Computed values

Compound	Space group	Case	measured	Method	Result
Ti2Sn	I4/mmm	-	-	LDA	density of states within about 0.2 eV of the Fermi level 1.008 states/eV per atom; mean Fermi velocity 1.961 10⁵ m/s
diamond-cubic Ge	-	at 3 GPa	-	vdW-DF-cx	calculated band gap 0.24 eV
Sc2InN3	Immm	at 5 GPa	-	PET-OMat-S (machine-learned potential)	volume 11.7 Å³ per atom
Lu2O2S	P63/mmc	on the lattice of Sc2O2S	Lu2O2S (P-3m1): optical gap 4.48 eV (at an unstated temperature, by diffuse reflectance, on a powder)	HSE06	calculated smallest direct gap 4.322 eV